According to DFT-r2SCAN, PdCd3 [P63/mmc] has a volume of 20.1 Å³ per atom. According to DFT-r2SCAN, Ba2Zn4AlSn3 [P-4m2] has a volume of 24.6 Å³ per atom. According to EAM (force field), Ta2MoCo [P4/mmm] has a volume of 15.6 Å³ per atom. According to DFT-PBEsol, Mo5Al [C2/m] has a volume of 15.2 Å³ per atom. At the DFT-r2SCAN level, V3P [I-4] shows a volume of 12.7 Å³ per atom. According to r²SCAN+D3(BJ), Ta2Se8ICl [P1] has a volume of 25.6 Å³ per atom. According to PET-OMAD-S+D3(BJ) (machine-learned potential), AuHgS [C2/m] (remark: doubtful: it relaxed to a cell whose proportions differ from the given one's by over 8%) has a volume of 21.6 Å³ per atom. According to DFT-r2SCAN, HfMn4P2 [P4_2/mnm] has a volume of 11.9 Å³ per atom. According to DFT-PBEsol, Zn3Hg4STe6 [Cm] has a volume of 30.0 Å³ per atom. At the SevenNet-l3i5 (machine-learned potential) level, LaThPt4Si4 [Cmmm] shows a volume of 18.4 Å³ per atom. At the HSE06+D3 level, ordered SnS0.5Se1.5 [P-1] shows a volume of 26.4 Å³ per atom. Experimentally, HoCu2In (Fm-3m) has a volume of 17.77 Å³/atom (diffraction). According to MACE-MPA-0 (machine-learned potential), HoCu2In [Fm-3m] has a volume of 18.5 Å³ per atom. At the MACE-MPA-0 (machine-learned potential) level, Co2Ag2Cu3 [C2/m] shows a volume of 13.6 Å³ per atom. At the PET-OMat-S (machine-learned potential) level, Co4As3PS4 [Cm] shows a volume of 14.6 Å³ per atom. According to PET-OMat-S (machine-learned potential), MgNi2In4 [R-3m] has a volume of 21.2 Å³ per atom. In the lab, VB (Cmcm) shows a volume of 9.43 Å³/atom (diffraction). According to DFT-PBEsol, VB [I4_1/amd] has a volume of 8.9 Å³ per atom.